compound	space group	case	theory	volume per atom [Å³ per atom]	measured
tetragonal NbMoV2C2 (niobium molybdenum vanadium carbide)	P4mm	-	PBEsol	11.6	-
SnGe3	P-4m2	+1% biaxial strain in the (001) plane	PBEsol	25.9	-
tetragonal Zn5SSe4	I-4m2	-	PET-MAD-S 1.6 (machine-learned potential)	22.1	-
hexagonal PtZnAg2 intermetallic	P-6m2	-	r²SCAN	15.8	-
tetragonal SnSi2Ge3	I-4m2	-2% [001] uniaxial strain	PET-OMat-S (machine-learned potential)	24.2	-
hexagonal BaCaAs2 (barium calcium arsenide)	P-6m2	-2% [1-100] uniaxial strain	PET-OMat-S+D3(BJ) (machine-learned potential)	30.6	-
Bi2Ti4O11	C2/m	-1% uniaxial strain along [010]	r²SCAN	12.2	unstrained Bi2Ti4O11 (C2/m): volume = 12.24 Å³/atom (diffraction)
tetragonal PtIrSi (platinum iridium silicide)	P4/nmm	-	r2SCAN-L	15.3	-
monoclinic Al3Cu3Se4S2	Cm	-	PBEsol	20.3	-
tetragonal BeZnS2 (beryllium zinc sulfide)	P-4m2	(001) in-plane biaxial strain of -1.5%	rSCAN	16.5	-
monoclinic Sn5Ge4Pb3	Cm	-	PBEsol	32.0	-
orthorhombic TaNb2Mn intermetallic	Immm	-	TM	16.0	-